Task: estimate the evGW0@r2SCAN result for NaAlS2 (P-3m1).
Answer: computed smallest direct gap 5.137 eV

Q: What does r²SCAN give for Be3HgS3Se (P3m1)?
A: The lowest optical phonon at the zone centre (negative if imaginary) is 39.17 cm⁻¹.

Task: estimate the HSEsol result for Be2ZnCdTe4 (Pc) (remark: doubtful).
Answer: electron effective mass 0.36 electron masses

Q: What does N12 give for VGeAs (I4mm)?
A: The lowest optical phonon at the zone centre (negative if imaginary) is 168.6 cm⁻¹.

Task: estimate the PET-MAD-S 1.6 (machine-learned potential) result for scheelite-type LuVO4 (I41/a) (-1% biaxial strain in the (110) plane).
Answer: energy relative to the unstrained cell 1.584 meV/atom and mean in-plane stress, positive in tension -2.261 GPa

Q: What does GGA-PBEsol give for Mg2Pb3S5 (R-3m) (+1% strain applied along the [1-100] axis) (remark: without LO-TO splitting)?
A: The highest zone-center phonon is 315 cm⁻¹.

Task: estimate the HSE result for WRu4Al3 (I4/mmm) (-1.5% strain applied along the [100] axis).
Answer: computed band gap 0.00 eV

Task: estimate the GGA-PBEsol result for TlMgRhI6 (P312).
Answer: formation energy -0.77 eV per atom

Task: estimate the r²SCAN result for Rb2SeBr4 (I4/mmm).
Answer: static dielectric constant 6.6

Q: What does GGA-PBEsol give for γ-silicon nitride (+0.8% strain applied along the [001] axis)?
A: The volume is 8.3 Å³ per atom.
In experiments on unstrained Si3N4 (P63/m), the volume is 10.42 Å³/atom (diffraction).

Q: What does LAK give for V2ZrTiN4 (Cmmm) (remark: not the ground state; doubtful)?
A: The density of states within about 0.2 eV of the Fermi level is 0.665 states/eV per atom.

Task: estimate the r²SCAN result for Na2NiO2 (R-3m) (remark: without LO-TO splitting).
Answer: highest zone-center phonon 452 cm⁻¹